bcc Fe [#229] / revPBE / DOS within ~0.2 eV of EF: 0.950 states/eV per atom / average Fermi velocity: 4.008 10⁵ m/s / spin polarization near the Fermi level: 47.90 % / maximum spin magnetic moment on a single atom: 2.218 μ_B [experiment: ordered moment 2.2 μB (bcc, for Fe, 0 K, neutron diffraction)]
trigonal Hf6CN5 [#164], uniaxially strained by +1% along [1-100], zero transverse strain / PET-OMat-S (machine-learned potential) / strain energy Es: 1.597 meV/atom / uniaxial stress σ (positive in tension): 4.260 GPa
BiSnSbTe4, 2D sheet, +2% in-plane biaxial strain / HSE06@PBE / VBM depth below vacuum: 5.2 eV
CaCd2Sb2 [P-3m1] / PBE / lowest zone-center optical phonon frequency (negative if imaginary): 45.20 1/cm
monoclinic W4C3Si5 [#8] / PET-MAD-S 1.6 (machine-learned potential) / ΔEf: 0.4 eV/atom
tetragonal Al2CoIr [#123], uniaxially strained by +2% along [110], zero transverse strain / rSCAN / DOS within ~0.2 eV of EF: 0.200 states/eV per atom / average Fermi velocity: 6.744 10⁵ m/s / spin polarization near the Fermi level: 36.39 % / maximum spin magnetic moment on a single atom: 0.597 μ_B
β-brass (CuZn) [Pm-3m] / PBE / bulk modulus B0: 114 GPa [experiment: bulk modulus 116.2 GPa (from measured elastic constants)]
monoclinic SbPO5 [#9] / PBE / lowest zone-center optical phonon frequency (negative if imaginary): 47.51 1/cm